First-principles data

r2SCAN meta-GGA predicts that Cs3GaWO6 (P2) has a static k value of 8.

In the lab, YOF (R-3m) shows a band gap of 7.2 eV (powder). r2SCAN meta-GGA predicts that cubic YOF (F$\bar{4}$3m) has a computed minimum direct band gap of 6.36 eV.